Computed values

| compound | space group | case | theory | volume [A^3/atom] | experimental value |
|---|---|---|---|---|---|
| YTlGeBr₆ | P312, no. 149 | - | HSE06 | 37.4 | - |
| chalcopyrite AgInS2 | I-42d | -4.5% biaxial strain in the (001) plane | GAM | 25.5 | unstrained AgInS2 (I-42d): volume 24.16 Å³/atom (diffraction) |
| Na₃WO₃F₃ | R3, no. 146 | - | PBEsol | 13.4 | - |
| ordered AlSe₀.₅S₀.₅ | R3m, no. 160 | - | PET-MAD-S 1.6+D3(BJ) (machine-learned potential) | 23.4 | - |
| Cu2InGaTe2Se2 | P1 | - | LDA | 25.0 | - |
| NbS | Pm-3m | - | r2SCAN+rVV10 | 18.8 | NbS (P-6m2): volume 15.55 Å³/atom (diffraction) |
| ordered MoS₁.₅Se₀.₅ | Pm, no. 6 | - | vdW-DF-C09 | 18.1 | - |
| ordered Cd₀.₄Hg₀.₄Zn₀.₂S | I4̄m2, no. 119 | under biaxial strain of -0.5% in the (001) plane | Stillinger-Weber (force field) | 23.7 | - |